crystal	symmetry	case	method	remark	result	observed
SbVSe4	-	nanosheet, uniaxially strained in-plane by +1.6%, normal to a shortest lattice vector	DFT (PBE)	-	density of states within about 0.2 eV of the Fermi energy 0.534 states/eV per atom; spin polarisation of the electronic states near the Fermi level 36.13 %; maximum atom-resolved spin moment 0.858 μ_B	-
Sn7C	P-43m, No. 215	-	r2SCAN meta-GGA	-	density of states within about 0.2 eV of the Fermi energy 0.258 states/eV per atom	-
Hg2SSe	R-3m	-	TPSS	-	density of states within about 0.2 eV of the Fermi energy 0.459 states/eV per atom; ⟨vF⟩ 5.229 10⁵ m/s	-
Zr3Nb3C4	P3m1	-	r2SCAN meta-GGA	-	density of states within about 0.2 eV of the Fermi energy 0.611 states/eV per atom	-
Ti3Ru2Al3	Pmm2, No. 25	under uniaxial strain of +0.8% in the [100] direction	DFT (PBE)	-	density of states within about 0.2 eV of the Fermi energy 0.820 states/eV per atom; spin polarisation of the electronic states near the Fermi level -3.87 %; maximum atom-resolved spin moment 0.276 μ_B; strain energy 0.347 meV atom⁻¹; axial stress under uniaxial loading (tensile positive) 0.824 GPa	-
CoAgCu	P3m1, No. 156	-	DFT (PBE)	not the ground state	density of states within about 0.2 eV of the Fermi energy 0.807 states/eV per atom; spin polarisation of the electronic states near the Fermi level -61.56 %; maximum atom-resolved spin moment 1.642 μ_B	-
ScAu2	I4/mmm, No. 139	-	r2SCAN meta-GGA	-	density of states within about 0.2 eV of the Fermi energy 0.336 states/eV per atom; ⟨vF⟩ 6.114 10⁵ m/s	-
MgMnGe	P4/nmm, No. 129	under uniaxial strain of -0.75% in the [001] direction	WC	-	density of states within about 0.2 eV of the Fermi energy 0.572 states/eV per atom; spin polarisation of the electronic states near the Fermi level -23.97 %; maximum atom-resolved spin moment 2.085 μ_B	unstrained MgMnGe (P4/nmm): ordered moment 3.3 μB (for Mn, give or take 0.1, if the moments lie in the basal plane, at 2 K, by neutron diffraction)
NiAs-type titanium monosulfide	-	-	rVV10	-	density of states within about 0.2 eV of the Fermi energy 0.565 states/eV per atom	-
Cu6CSe	P-6m2, No. 187	at a pressure of 12 GPa	SCAN	-	density of states within about 0.2 eV of the Fermi energy 0.176 states/eV per atom	-
Pb3GeSn2	P3m1, No. 156	at a pressure of 2 GPa	optB86b-vdW	-	density of states within about 0.2 eV of the Fermi energy 0.181 states/eV per atom	-
TaVSe5	I4mm, No. 107	-	DFT (PBEsol)	-	density of states within about 0.2 eV of the Fermi energy 0.605 states/eV per atom; spin polarisation of the electronic states near the Fermi level 29.67 %; maximum atom-resolved spin moment 0.807 μ_B	-
NbPtS4	P-3m1, No. 164	-	DFT-LDA	-	density of states within about 0.2 eV of the Fermi energy 0.401 states/eV per atom	-
HfSiGe2	P-4m2, No. 115	-	DFT (PBEsol)	-	density of states within about 0.2 eV of the Fermi energy 0.540 states/eV per atom; ⟨vF⟩ 3.095 10⁵ m/s	-
Na2ReMoO6	R-3, No. 148	-	r2SCAN+rVV10	-	density of states within about 0.2 eV of the Fermi energy 0.272 states/eV per atom	-
Ni2GaAl2	P3m1, No. 156	-	DFT (PBE)	-	density of states within about 0.2 eV of the Fermi energy 0.267 states/eV per atom	-
Pt2Cu3Al5	P4/mmm	-	revPBE	doubtful	density of states within about 0.2 eV of the Fermi energy 0.296 states/eV per atom	-
ZrTi3Si4	Pm, No. 6	biaxial ε∥ = -1%, (001) plane	DFT-LDA	-	density of states within about 0.2 eV of the Fermi energy 0.302 states/eV per atom; strain energy 3.257 meV atom⁻¹; mean in-plane stress (negative in compression) -3.054 GPa	-
hcp magnesium	-	-	PBE+D3(BJ)	-	density of states within about 0.2 eV of the Fermi energy 0.391 states/eV per atom	-
rutile vanadium dioxide	-	-	DFT (PBE)	-	density of states within about 0.2 eV of the Fermi energy 0.461 states/eV per atom; spin polarisation of the electronic states near the Fermi level 97.66 %; maximum atom-resolved spin moment 1.181 μ_B	-
Hf4ZrN5	I4/mmm, No. 139	-	DFT (PBEsol)	-	density of states within about 0.2 eV of the Fermi energy 0.304 states/eV per atom	-
TiIrSi2	Pmc21, No. 26	-	TPSS	doubtful: the average over energy may be far from the value at the Fermi level itself, and can even change the other way	density of states within about 0.2 eV of the Fermi energy 0.603 states/eV per atom	-
CoNiSi4	P4/mmm, No. 123	biaxial ε∥ = -3.6%, (001) plane	RPBE	-	density of states within about 0.2 eV of the Fermi energy 0.171 states/eV per atom	-
AsRuO3	R3m	-	DFT-LDA	-	density of states within about 0.2 eV of the Fermi energy 0.608 states/eV per atom	-
SnSi2	P-3m1, No. 164	-	DFT (PBEsol)	-	density of states within about 0.2 eV of the Fermi energy 0.302 states/eV per atom	-
diplatinum silicide	I4/mmm, No. 139	-	r2SCAN meta-GGA	-	density of states within about 0.2 eV of the Fermi energy 0.236 states/eV per atom; ⟨vF⟩ 11.09 10⁵ m/s	-
LaCdGa	P-6m2	-	DFT (PBEsol)	-	density of states within about 0.2 eV of the Fermi energy 0.819 states/eV per atom; ⟨vF⟩ 3.794 10⁵ m/s	-
Ce2GaSb4As	I4mm, No. 107	biaxial ε∥ = -2.4%, (001) plane	DFT (PBEsol)	-	density of states within about 0.2 eV of the Fermi energy 0.925 states/eV per atom; strain energy 12.31 meV atom⁻¹; mean in-plane stress (negative in compression) -3.409 GPa	-
Ti2TaAl3	Pmmm, No. 47	biaxial ε∥ = +3%, (100) plane	DFT (PBE)	-	density of states within about 0.2 eV of the Fermi energy 0.695 states/eV per atom; strain energy 24.54 meV atom⁻¹; mean in-plane stress (negative in compression) 7.217 GPa	-
LiNiOS	R3m, No. 160	at a pressure of 16 GPa	RPBE	-	density of states within about 0.2 eV of the Fermi energy 0.536 states/eV per atom; ⟨vF⟩ 2.872 10⁵ m/s	-
face-centered cubic niobium	-	-	DFT (PBE)	-	density of states within about 0.2 eV of the Fermi energy 1.534 states/eV per atom; ⟨vF⟩ 5.070 10⁵ m/s	-
hexagonal close-packed osmium	-	at a pressure of 2 GPa	DFT (PBE)	-	density of states within about 0.2 eV of the Fermi energy 0.597 states/eV per atom; ⟨vF⟩ 7.726 10⁵ m/s; free-carrier plasma energy averaged over all directions 8.393 eV; ħω_p,ab 7.912 eV; free-carrier plasma energy in the c direction 9.282 eV; orientationally averaged ρλ figure of merit 5.573 10⁻¹⁶ Ω m²	-